DFT results

| formula | space group | case | functional | result | lab value |
|---|---|---|---|---|---|
| cinnabar-type cadmium(II) telluride | P3₁21 | Zn substitutional on Cd, sublattice concentration 1/12 | r²SCAN | a 4.523 Å; lattice parameter c 10.42 Å; ⟨dNN⟩ (dopant site, 4-fold coordination) 2.716 Å; atomic volume change ΔΩ/Ω0 -1.585 % | - |
| Rb2ZrCl4Br2 | I4/m | (101) surface, 11.9 Å film | r²SCAN | calculated band gap 3.65 eV | bulk Rb2ZrCl4Br2 (alloy, Fm-3m): optical gap 3.78 eV (optical band gap) |
| Pd₃ScCa₂ | P4/mmm | (101) face, 9.6 Å thick film | r²SCAN | mean NN distance 2.775 Å; film thickness t from the outermost nuclear positions 8.488 Å; minimum nearest-neighbour distance 2.606 Å | - |
| Pb₇S₅Se₂ | P1̄ | (110) face, 8.2 Å thick film | r²SCAN | specific surface energy 0.37 J m-2 | - |